Calculated properties

compound, symmetry, system, method, result, experiment
SrZn2Sb2, P-3m1, "(11-20) facet, 4.5 Å film", GGA-PBEsol, surface energy γ 0.5 J m-2, -
CsK3Cl4, R-3m, "(11-20) surface, 11.6 Å film", WC, IP 5.4 eV, -
Ni2CuSn, Ama2, "(100) surface, 6.4 Å film", GGA-PBE, WF 4.5 eV, -
Cu2InScO4, P-3m1, "neutral In-on-Cu antisite, 32-atom cell", GGA-PBEsol, average outward breathing displacement of the defect's nearest neighbours 0.153 angstrom; maximum atomic displacement in the host lattice 0.213 angstrom, -
ordered NiGe0.5Si0.5, P2_1/m, -, SevenNet-0 (machine-learned potential), ΔEf -0.4 eV/atom, -
L12 LaSn3, -, "Sr-on-La substitution, 1 in 8", SevenNet-l3i5 (machine-learned potential), ΔE_sub 0.8 eV, -
MgO, Fm-3m, "(110) surface, 10.5 Å film", GGA-PBE, conduction band minimum below the vacuum level 2.6 eV, MgO (Fm-3m): electron affinity = 1 eV
orthorhombic ZnGeN2, -, "(010) facet, 9.6 Å film", MS2, theoretical band gap 1.8 eV, "bulk ZnGeN2 (Pna21): band gap = 3.2 eV (powder, diffuse reflectance at room temperature)"
β-GaS, P63/mmc, "sheet, 1 layer", PBE+D3, energy of cleavage 0.3 J m-2, -
CdHgI4, P-4m2, -, PBE+D3, theoretical widest band gap in the vicinity of the Fermi level 1.585 eV; theoretical gap between the highest occupied and lowest unoccupied levels 1.585 eV, -
AgGaBr4, C2/m, "sheet, 1 layer", LDA, IP 6.3 eV, -
HfZrW4, F-43m, "neutral W-on-Hf antisite, 24-atom cell, from the pure elements", GGA-PBE, ΔEf 1.7 eV, -